DFT results

Crystal & Space group & System & Method & Remark & Result & measured \\
\hline
monoclinic potassium lithium hafnium selenide (K$_{2}$Li$_{2}$HfSe$_{4}$) & C2/m, #12 & - & HSE12 & - & lowest zone-center optical phonon frequency (negative if imaginary) 64.73 cm-1 & - \\
trigonal hafnium tin selenide (Hf$_{2}$SnSe$_{6}$) & P$\bar{3}$m1, #164 & (0001) plane strained biaxially by +1% & rVV10 & - & V/N 26.7 A^3/atom & - \\
trigonal CTiV & P3m1, #156 & superlattice period 1 + 1 & GGA-PBEsol & - & N(E) within ~0.4 eV of E$_{F}$ 0.868 states/eV per atom; maximum zone-centre vibrational frequency of the computational cell 660.5 cm-1; isotropically averaged Drude plasma energy 4.073 eV; ab-plane unscreened plasma frequency 4.205 eV; Drude plasma energy ħω_p along the c axis 3.794 eV; (ρλ)_avg over directions 7.497 10⁻¹⁶ Ω m² & - \\
orthorhombic zirconium magnesium germanide (Zr$_{2}$Mg$_{3}$Ge) & Pmm2, #25 & - & r²SCAN & - & lowest zone-center optical phonon frequency (negative if imaginary) 16.52 cm-1 & - \\
PtS2 & Fd-3m & - & MS-B86bl & - & V/N 21.2 A^3/atom & PtS2 (P-3m1): volume = 18.26 Å³/atom (diffraction) \\
NbRuSi & P-6m2 & +1% biaxial strain in the (10-10) plane & PET-OMat-S (machine-learned potential) & - & V/N 15.2 A^3/atom & - \\
tetragonal PoAlGaSe$_{4}$ & I$\bar{4}$, #82 & - & SCAN+rVV10 & - & harmonic average of the effective mass of holes over crystal directions 0.729 m_e & - \\
monoclinic CdGaSbTe & Cm, #8 & - & PET-MAD-S 1.6 (machine-learned potential) & - & V/N 32.0 A^3/atom & - \\
Cs2NaAsBr6 & Fm-3m & - & MS-B86bl & - & calculated bandgap 2.75 eV & - \\
CsRbSrS2O8 & R3m & - & r²SCAN & without LO-TO splitting & maximum zone-center phonon frequency (no LO-TO splitting) 1161 cm-1 & - \\
monoclinic cesium potassium gold phosphide (CsKAuP) & P2$_{1}$/m, #11 & P = 1 GPa & HSE06 & - & calculated direct band gap 1.350 eV & - \\
rhombohedral intermetallic Ir$_{4}$Ni & R$\bar{3}$m, #166 & - & PET-OMat-S (machine-learned potential) & - & lowest zone-center optical phonon frequency (negative if imaginary) 65.79 cm-1 & - \\
tetragonal AlPO$_{4}$ & I$\bar{4}$, #82 & - & HSE06@PBE & - & calculated bandgap 7.66 eV & AlPO4 (phase not stated): optical gap = 8.1 eV \\
spinel MgTi$_{2}$O$_{4}$ & - & (110) plane strained biaxially by +1% & GGA-PBEsol & - & N(E) within ~0.4 eV of E$_{F}$ 0.583 states/eV per atom; elastic strain energy 1.736 meV/atom; mean in-plane normal stress in the tension-positive convention 2.589 GPa & - \\
La3In2Ga & P-3m1 & - & LDA & - & formation energy from the elements -0.54 eV per atom & - \\
orthorhombic intermetallic NbPt$_{2}$ & Immm, #71 & - & optB88-vdW & - & N(E) within ~0.2 eV of E$_{F}$ 0.596 states/eV per atom; average Fermi velocity 5.835 10⁵ m/s & - \\